First-principles data

PBEsol+D3(BJ) run on monoclinic In2Ga2Se3Te (space group Pm) finished: cell volume per atom = 27 Å³/atom
PET-OMat-S (machine-learned potential) run on hexagonal ZrNb3B8 (space group P6/mmm) finished: cell volume per atom = 10 Å³/atom
PET-MAD-S 1.6 (machine-learned potential) run on PdPb4 (space group Ccce) finished: cell volume per atom = 28 Å³/atom
DFT-PBE run on cubic Na3LiI4 (space group Pm-3m) finished: cell volume per atom = 33 Å³/atom
DFT-PBEsol run on monoclinic Pb6Se2STe3 (space group Cm) finished: cell volume per atom = 30 Å³/atom
DFT-r2SCAN run on orthorhombic MgCd (space group Amm2) finished: cell volume per atom = 21 Å³/atom [experiment: MgCd (Pmma): volume 21.31 Å³/atom (diffraction)]
DFT-PBEsol run on orthorhombic CoCuGe2 (space group Pmn2_1) finished: cell volume per atom = 13 Å³/atom
PET-OMat-S (machine-learned potential) run on trigonal ScGaN2 (space group P3m1) finished: cell volume per atom = 13 Å³/atom
DFT-PBE run on monoclinic HfZrSe4 (space group Pc) finished: cell volume per atom = 23 Å³/atom
PET-OMAD-S (machine-learned potential) run on monoclinic SnGe2N4 (space group P2_1/m) finished: cell volume per atom = 14 Å³/atom
DFT-r2SCAN run on monoclinic Si6Ge3CSn2 (space group Cm) finished: cell volume per atom = 21 Å³/atom
vdW-DF run on rhombohedral CsRb3Li2In2Cl12 (space group R3m) finished: cell volume per atom = 29 Å³/atom
MACE-MPA-0 (machine-learned potential) run on lanthanum zirconium oxide pyrochlore finished: cell volume per atom = 15 Å³/atom [experiment: volume 14.26 Å³/atom (diffraction)]
PET-OMat-S (machine-learned potential) run on rhombohedral PbSiGe2 (space group R3m) finished: cell volume per atom = 27 Å³/atom
PET-OMAD-S (machine-learned potential) run on orthorhombic Hf2CN (space group Pmmn) finished: cell volume per atom = 12 Å³/atom
PBE+D3(BJ) run on CdI2-type hafnium disulphide finished: cell volume per atom = 22 Å³/atom